Computed values

| Compound | Symmetry | System | observed | Functional | Result |
|---|---|---|---|---|---|
| hexagonal BaAcAl4 | P6/mmm | - | - | r2SCAN | average volume per atom 29.9 Å^3/atom |
| tetragonal RhTaO4 | I41md | - | - | r2SCAN+rVV10 | calculated density 8.64 g cm⁻³; cohesive energy per atom 6.49 eV/atom |
| monoclinic Hg2AsCl2 | P21/c | - | Hg2AsCl2 (C2/m): volume 25.18 Å³/atom (diffraction) | r2SCAN | average volume per atom 26.4 Å^3/atom |
| cubic Ra3SbO | Pm-3m | (1 1 0) facet | - | r2SCAN+rVV10 | vacuum work function 2.66 eV |